Simulation summary

Formula; Symmetry; System; Method; Remark; Result; lab value
Ag3 Co2; R-3m; -; HSE06; doubtful: it relaxed to a cell whose proportions differ from the given one's by over 8%; theoretical band gap 0.00 eV; -
C1 Mg1 N2; R-3m; ε_biax = -1% in the (0001) plane; r²SCAN; -; V/N 10.7 Å³ per atom; -
Ir1 P1 S1; P2_13; -; GW (G0W0@HSE06); -; theoretical band gap 2.48 eV; -
Al4 As4 Hg1 S1; R3m; -; r²SCAN; -; theoretical minimum direct energy gap 1.632 eV; -
AgCd2InSe4; I-42m; -; HSE06; -; me* 0.10 m_e; -
B19 MoRh; -; uniaxial strain ∥ [010]: +2.4%, transverse dimensions constant; HISS; -; theoretical band gap 0.00 eV; unstrained MoRh (phase not stated): band gap 0 eV (a metal, no gap)
Ba4 Br1 Cl1 P2; P2/m; -; PET-OMat-S (machine-learned potential); -; V/N 37.5 Å³ per atom; -
Cs2CaCl2I2; I4/mmm; +1.5% uniaxial strain along [100]; B3PW91; -; theoretical minimum direct energy gap 5.784 eV; -
Cd5 S1 Se5 Zn1; R3; ε_biax = +1% in the (0001) plane; r²SCAN+rVV10; -; V/N 27.0 Å³ per atom; -
MgB2C2; Pnnm; -; MACE-MPA-0 (machine-learned potential); -; V/N 9.1 Å³ per atom; -
rock-salt RbCl; Fm-3m; -; PET-OMAD-S (machine-learned potential); -; ΔEf -1.98 eV atom⁻¹; formation enthalpy -430.5 kJ/mol, or -2.231 eV/atom (298 K, thermochemical table)
As1 Ba2 Sn1 Zn2; P-6m2; at the lattice parameters of Ba2Au2SnAs; r²SCAN; -; c-axis resistivity scaling figure of merit (ρ0λ) 101.8 10⁻¹⁶ Ω m²; -
Cr1 Ni5; P-62m; -; MACE-MPA-0 (machine-learned potential); without LO-TO splitting; highest Γ-point phonon frequency 280 1/cm; -
La1 Na1 Se4 Sr2; P2/m; -; PET-OMAD-S (machine-learned potential); -; ΔEf -1.84 eV atom⁻¹; -
Hf1 O4 Sn1; Cmmm; 1:1 superlattice; r²SCAN; -; V/N 12.3 Å³ per atom; -
TiZn2Si; P4/mmm; +2% biaxial strain in the (001) plane; HSE06; -; lowest optical phonon frequency at Γ (imaginary shown as negative) 151.9 1/cm; -
O5 Se1 Sr1 Zn1; C2/c; -; r²SCAN+D3(BJ)-ATM; -; "average electronic part of the relative permittivity 4.157; polarization-averaged long-wavelength refractive index 2.039"; -
Re1 Rh1 Zr2; P4/mmm; -; r²SCAN; -; V/N 17.7 Å³ per atom; -
Bi2 Cl2 S1 Te1; P3m1; -; HSE06+D3; -; theoretical minimum direct energy gap 1.703 eV; -
Cd1 P3 Sb1 Si2 Zn1; P1; -; MACE-MPA-0 (machine-learned potential); without LO-TO splitting; highest Γ-point phonon frequency 415 1/cm; -
thortveitite (Sc2Si2O7); C2/m; ε_biax = +2.4% in the (001) plane; MS1; -; "strain energy 9.534 meV per atom; mean in-plane stress σ∥ (positive = tensile) 5.626 GPa"; -
In4BiSb3; I4mm; at 1 GPa; r²SCAN; -; density of states within about 0.2 eV of the Fermi energy 0.285 states/eV per atom; -
SnGe13; I-4m2; -; HSE06; -; theoretical band gap 0.43 eV; -
As1 Bi4 Ga1 In4; R3m; -; PBEsol; -; compression modulus 39 GPa; -
Ge4 Lu1 Zr1; Pm; -; r²SCAN+SOC; -; V/N 19.0 Å³ per atom; -
In1 Li1 Se2; P-4m2; -; r²SCAN50; -; theoretical minimum direct energy gap 4.771 eV; In1 Li1 Se2 (Pna21): band gap 2.8 eV (295 K, optical absorption)
CdZn4O5; R3m; +1% biaxial strain in the (0001) plane; HSE06; -; "theoretical minimum direct energy gap 1.765 eV; strain energy 1.715 meV per atom; mean in-plane stress σ∥ (positive = tensile) 2.128 GPa"; -
Br1 F2 Rb1; R-3m; -2.25% (0001) biaxial strain, out-of-plane dimension fixed; HISS; -; theoretical band gap 5.48 eV; -
Ac2 Cs2 S1 Se3; Pm; -; r²SCAN; doubtful; hole eff. mass (directional harmonic avg.) 0.732 m_e; -
Ag3 Pt1; I4/mmm; -; HSE06; -; ΔEf -0.01 eV atom⁻¹; -
ordered Zr0.5Ti0.5Te2; C2/m; uniaxial strain ∥ [100]: -1.2%; HSE06+D3(BJ); -; V/N 25.9 Å³ per atom; -
Cu2 Ni1 O4 Si1; P2/m; uniaxial strain ∥ [001]: -1.6%; PBEsol; -; V/N 9.9 Å³ per atom; -